DFT results

1. cesium calcium hydride (Cs7Ca2H11) (C2/m): an estimate of Ce³⁺'s light (r²SCAN+U ΔSCF and a learned potential's force constants, scaled to measurement) estimated Ce³⁺ 5d–4f photoluminescence (PL) energy 1.79 eV
2. sodium molybdenum oxide (NaMo2O5) (P-1), (0 0 1) slab: r²SCAN work function 3.16 eV
3. Ti3NbMo2Ga5Ge7 (C2): OFR2 density 7.68 g/cm³, Fermi-level density of states 0.38 per eV per atom
4. LuNiSi2 (Cmcm), (001) surface, no spin: r²SCAN work function 4.27 eV
5. ordered K0.25Na1.75BaMgP2O8 (P1): r²SCAN bulk modulus 82 GPa
6. ZnBeF4 (zinc tetrafluoroberyllate) (P3121): r²SCAN shear modulus 6 GPa, Young modulus 17 GPa
7. Pt-Sn compound Pt3Sn (P-6m2), (0001) slab: r²SCAN surface energy σ 1.14 J/m2
8. Cd2Zn2PSe2Br (P1): HSE theoretical band gap E_g 2.07 eV
9. Na5Fe6O12 (P-1): r²SCAN+U+rVV10 density 4.25 g/cm³, E_hull (compound itself excluded from the hull) 38 meV/atom, Fermi-level density of states 0.20 per eV per atom
10. potassium mercury bismuth telluride (K12Hg2BiTe5) (R-3m): r²SCAN+rVV10 density 3.32 g/cm³, E_hull (compound itself excluded from the hull) 16 meV/atom, atomization energy per atom 2.36 eV per atom
11. KNi2Si2F (I4/mmm): r²SCAN bulk modulus 66 GPa
12. KBa3Sr2Mn6O18 (P63/mcm), neutral O vacancy defect (VO): r²SCAN total magnetic moment difference (cell with one vacancy minus perfect cell) 0.00 Bohr magnetons
13. Cu2TiO3 (C2/m): r²SCAN+U density 4.34 g/cm³
14. aluminum vanadium oxide (Al3VO6) (C2): r²SCAN+U bulk modulus 246 GPa
15. lithium vanadium selenide (Li3VSe4) (I-42m): HSE theoretical minimum vertical gap between the valence and conduction bands 2.33 eV
16. ScSbO4 (Pnc2): r²SCAN+rVV10 ΔE_f -2.62 eV per atom